First-principles data

| compound | symmetry | case | theory | calculated band gap [eV] | experiment |
|---|---|---|---|---|---|
| FeIr₃Ru | C2/m | - | HSE06 | 0.00 | - |
| RuTa₅ | Cmmm | - | vdW-DF2 | 0.00 | - |
| YAgS2 | C2 | - | r2SCAN+D3(BJ)-ATM | 1.58 | - |
| CdSe₆Sn₅ | C2/m | - | r2SCAN | 0.25 | - |
| InLaNi(10-10) | P-62m | film 19.2 angstroms in thickness | HISS | 0.00 | - |
| Ag₂Se₃Si(010) | P2₁/c | film 10.3 angstroms in thickness | r2SCAN+rVV10 | 1.89 | - |
| Cr₂N₅Zr₃(100) | C2/m | film 8.8 angstroms in thickness | HSE06 | 0.00 | - |
| Hf2InB2 | Cmmm | (110) surface, 9.1 Å film | HSE06 | 0.00 | - |
| ordered Mg₀.₅Zn₀.₅Se | Pm | - | PBEsol | 1.79 | - |
| Rh₈Ti | - | (110) slab, approx. thickness: 11 Å, orientation: {100} (parent cubic basis), substitution: Pt for outermost Rh | HISS | 0.00 | - |
| BaCaSr₃Zn | I4/mmm | - | MS-B86bl | 0.00 | - |
| GeNb(001) | P2₁3 | film 15.3 angstroms in thickness | HSE06 | 0.00 | - |
| AlP | P4₂/mnm | - | HSE06 | 2.52 | AlP (F-43m): band gap 2.45 eV (300 K) |
| AlGaSe₃ | Cmc2₁ | two-dimensional structure, 2 monolayers | r2SCAN+D3(BJ) | 2.38 | - |
| Hf5ScRu4Ni2 | I4/mmm | - | PBEsol | 0.00 | - |
| AlCoRh₂(110) | Fm-3m | film 6.3 angstroms in thickness | PBEsol+DMFT | 0.00 | - |
| As₂SSe₂ | R-3m | - | LDA | 0.40 | As2SSe2 (amorphous): optical gap 1.62 eV (298 K, glass; edge at 15% transmission, 0.178 cm thick (absorption about 8 cm-1), optical transmission) |
| GeI₂La₂ | R-3m | - | HSE06+D3 | 0.75 | - |
| Mn₅NbV₄(101) | P4/mmm | film 8.5 angstroms in thickness | r2SCAN | 0.00 | - |
| CrIr₅ | P4/mmm | - | HISS | 0.00 | - |
| Ruddlesden–Popper Cl₂Cs₂I₂Pb | - | - | HSE06 | 3.23 | optical gap 3.04 eV |
| Cu₂F₆La | C2/m | - | r2SCAN+D4 | 0.00 | - |
| Ag2Cu7 | I4/mmm | (110) surface, 3.9 Å film | HSE06 | 0.00 | - |
| Br₆Ca₂Hg | C2/m | two-dimensional structure, 2 monolayers | r2SCAN+D3(BJ) | 2.61 | - |
| Ba₂CaF₆(010) | Immm | film 8.9 angstroms in thickness | r2SCAN+SOC | 3.52 | - |
| In₃Ti | I4/mmm | - | HSE06 | 0.00 | - |
| Al₃Co₂(101) | I4/mmm | film 8.6 angstroms in thickness | HSE06 | 0.00 | - |
| HgZnS2 | Pna21 | (100) surface, 10.2 Å film | r2SCAN | 1.53 | - |
| SSeSn | - | two-dimensional structure | rSCAN | 1.20 | - |
| ordered Si₂Se₀.₂₅S₀.₇₅ | Cm | - | r2SCAN | 0.18 | - |
| Ge₂MgSrZn₂ | P-3m1 | - | HSE06 | 0.00 | - |
| AgLaZn₂ | Pnma | - | HSE06 | 0.00 | - |